Benchmark for K3FeO4 (Pnma)

### Volume
| source | value | notes |
|---|---|---|
| DFT (r2SCAN) | 16.92 Å³/atom | calculated |
| r2SCAN+U | 16.81 Å³/atom | calculated |
| r2SCANh | 16.68 Å³/atom | calculated |
| expt. | 17.15 Å³/atom | diffraction |